First-principles data

Be2RuPt in P4/mmm, at 8 GPa | DFT-PBE | volume per atom: 10.8 Å^3/atom
Sr4Nb2O9 in P-3m1 | MACE-MPA-0 (machine-learned potential) | volume per atom: 16.0 Å^3/atom
Ni₅Te₈ in P3̄m1, (112̄0) in-plane biaxial strain of +0.8% | DFT-PBE | volume per atom: 22.1 Å^3/atom
RuCo₃ in P6̄m2, pressure: 20 GPa | DFT-PBEsol | volume per atom: 10.5 Å^3/atom
Ru2CoNiAl4 in R-3m | DFT-PBEsol | volume per atom: 12.4 Å^3/atom
HfZr₃O₈ in I4̄2m, pressure: 6 GPa | DFT (r2SCAN) | volume per atom: 10.9 Å^3/atom
Ba2SnPbO6 in P4/mmm, P4/mmm order with 67% unlike pairs | DFT-PBE | volume per atom: 15.5 Å^3/atom
Sc₂InP₃ in P6̄m2, pressure: 5 GPa | DFT-PBEsol | volume per atom: 18.4 Å^3/atom
TaSiC2 in P-4m2 | DFT-PBEsol | volume per atom: 12.3 Å^3/atom
MgCdSn₂O₆ in R3, pressure: 2.5 GPa | SevenNet-l3i5 (machine-learned potential) | volume per atom: 12.4 Å^3/atom
Nb₂O₂F₃ in C2/c, (001) in-plane biaxial strain of +3% | DFT (r2SCAN) | volume per atom: 13.2 Å^3/atom; vs experiment: unstrained Nb2O2F3 (C2/c): volume 12.79 Å³/atom (296 K, diffraction)
Pb₂HfTiO₆ in Amm2 | DFT-PBE | volume per atom: 14.0 Å^3/atom
CSi₃O₈ in P3m1 | DFT-PBEsol | volume per atom: 15.2 Å^3/atom
Zn₄Te₂SSe in Amm2, pressure: 6 GPa | Stillinger-Weber (force field) | volume per atom: 23.4 Å^3/atom
Au4CuIn2Sn in Pmm2, at 16 GPa | DFT (r2SCAN) | volume per atom: 17.4 Å^3/atom
WNb in Pm3̄m | PET-OMat-S (machine-learned potential) | volume per atom: 17.1 Å^3/atom
LaTaSe₄ in Cmc2₁, pressure: 0.5 GPa | DFT (r2SCAN) | volume per atom: 26.4 Å^3/atom
HfZrO4 in Pmmn, -1.6% biaxial strain in the (001) plane | PET-OMat-S (machine-learned potential) | volume per atom: 11.1 Å^3/atom
MgNb₂O₆ (magnesium metaniobate) in Pbcn | SevenNet-0+D3(BJ) (machine-learned potential) | volume per atom: 11.6 Å^3/atom; vs experiment: volume 11.31 Å³/atom (diffraction)
RbVMnO₆ in Imma, (100) in-plane biaxial strain of +1.5% | SevenNet-0 (machine-learned potential) | volume per atom: 14.3 Å^3/atom
Se (elemental selenium) in C2/m | WC | volume per atom: 22.5 Å^3/atom; vs experiment: Se (P21/c): volume 28.47 Å³/atom (173 K, diffraction)
ReNbTe₄ in P6̄m2, pressure: 4 GPa | rev-vdW-DF2 | volume per atom: 23.9 Å^3/atom
CdFeO₂ in P4/mmm | DFT-PBEsol | volume per atom: 11.6 Å^3/atom
CaCu2O2 in I41/amd, at 15 GPa | PET-MAD-S 1.6+D3(BJ) (machine-learned potential) | volume per atom: 11.2 Å^3/atom
SiO₂ (silicon dioxide) in I4₁/amd | PBEsol+U | volume per atom: 8.6 Å^3/atom; vs experiment: SiO2 (P3221): volume 12.58 Å³/atom (298 K, diffraction)
LiHoMn₂F₈ in I422 | PBE+U | volume per atom: 12.2 Å^3/atom
TlGaSe2 in I222 | DFT-PBE | volume per atom: 27.4 Å^3/atom; vs experiment: TlGaSe2 (I4/mcm): volume 26.01 Å³/atom (diffraction)
P3Se2S in P-3m1 | DFT (LDA) | volume per atom: 17.8 Å^3/atom
rock-salt TiN in Fm-3m, at 10 GPa | CHGNet 0.3.0 (machine-learned potential) | volume per atom: 9.3 Å^3/atom; vs experiment: TiN (Fm-3m) at ambient pressure: volume 9.49 Å³/atom (diffraction)
HfS₂ (hafnium disulphide) in P6₃mc | DFT (LDA) | volume per atom: 21.1 Å^3/atom
Ta₂Mo₂TiC₅ in I4/mmm | DFT-PBEsol | volume per atom: 10.4 Å^3/atom
NbCrRu₂N₄ in P3m1 | DFT-PBEsol | volume per atom: 9.7 Å^3/atom